(NH4)2SnCl6 (Fm-3m): theory against experiment

Volume. Calculations give 14.36 Å³/atom with r2SCAN+rVV10. Measurements give 14.99 Å³/atom (diffraction).

Shear modulus. Calculations give 6.9 GPa with r2SCAN+rVV10. Experiment gives 8.5 GPa (292 K, Hill average of single-crystal elastic constants).

Young's modulus. Calculations give 18.2 GPa with r2SCAN+rVV10. In the lab it is 21.2 GPa (292 K, Hill average of single-crystal elastic constants).

Formation energy. Calculations give -0.899 eV/atom with r2SCAN+rVV10. Experiment gives -1237 kJ/mol, or -0.7542 eV/atom (formation enthalpy, single crystal, 298 K).

Density. Calculations give 2.4 g/cm³ with r2SCAN+rVV10. Measurements give 2.4 g/cm³ (cubic, single crystal, 292 K).

Bulk modulus. Calculations give 17 GPa with r2SCAN+rVV10. Measurements give 13.6 GPa (single crystal, 292 K, from single-crystal elastic constants).